Within PBE+D3(BJ), Bi3SbTe6 in Cm, No. 8 is found to have a mean atomic volume of 33.1 Å3/atom.

Within GGA-PBEsol, CsLiNb2O6 in R32, No. 155 is found to have a mean atomic volume of 13.0 Å3/atom.

HfO8Sn3 in P-4m2, No. 115 was studied in r2SCAN meta-GGA, where its mean atomic volume equals 11.2 Å3/atom.

Within GGA-PBE, In2NAs in R3m is found to have a mean atomic volume of 22.3 Å3/atom.

MoPt4Ti in F-43m, No. 216 was studied in EAM (force field), where its mean atomic volume equals 16.1 Å3/atom.

Ga4N3P in P-43m, No. 215 was studied in optB88-vdW, where its mean atomic volume equals 13.7 Å3/atom.

Within PW91, HgSeTeZn in R3m, No. 160 (-2% uniaxial strain along [0001]) is found to have a mean atomic volume of 29.1 Å3/atom.

Within GFN1-xTB (tight binding), B7InN8 in Amm2, No. 38 (at 1 GPa) is found to have a mean atomic volume of 10.7 Å3/atom.

Within GGA-PBE, Zn2SbBr in P3m1 is found to have a mean atomic volume of 30.9 Å3/atom.

Cl2Co2O5Sr3 in I4/mmm, No. 139 (-0.75% uniaxial strain along [110]) was studied in PBE+D3(BJ), where its mean atomic volume equals 14.8 Å3/atom. In experiments on unstrained Cl2Co2O5Sr3 (I4/mmm), the volume is 15.33 Å³/atom (diffraction).

AgCuLiTe2 in C2/m, No. 12 was studied in GGA-PBEsol, where its mean atomic volume equals 25.3 Å3/atom.

Within r2SCAN meta-GGA, C5Nb2Si3 in R3m, No. 160 is found to have a mean atomic volume of 11.8 Å3/atom.